Formula, Symmetry, Case, Method, Remark, Result, measured
hexagonal sodium calcium lutetium hydride NaCaLuH6, "P-6, #174", -, PET-OMat-S (machine-learned potential), -, lowest Γ-point phonon frequency excluding acoustic modes (imaginary reported as negative) 41.34 1/cm, -
monoclinic calcium tantalum niobium oxide CaTaNbO6, "Cm, #8", -, AM05, -, volume per atom 13.8 Å³ per atom, -
monoclinic MgZnCd2Te3Se, "Cm, #8", -, DFT-r2SCAN, doubtful, low-frequency dielectric constant 9.8, -
TeO3, P6322, -, TM, -, calculated electronic band gap 0.51 eV, "TeO3 (R-3c): optical gap = 3.1 eV (at an unstated temperature, by diffuse reflectance)"
monoclinic IrRh2P3I5Cl, "Cm, #8", -, rVV10, -, E_form -0.53 eV per atom, -
CsCl-type PdIn, -, +1.6% strain applied along the [110] axis, SevenNet-l3i5 (machine-learned potential), -, volume per atom 18.1 Å³ per atom, -
tetragonal CaCu2SiSe4, "I-42m, #121", -, MACE-MPA-0 (machine-learned potential), -, E_form -0.69 eV per atom, -
cubic intermetallic ZrFe5, "F-43m, #216", -, DFT-PBEsol, -, bulk modulus K 183 GPa, -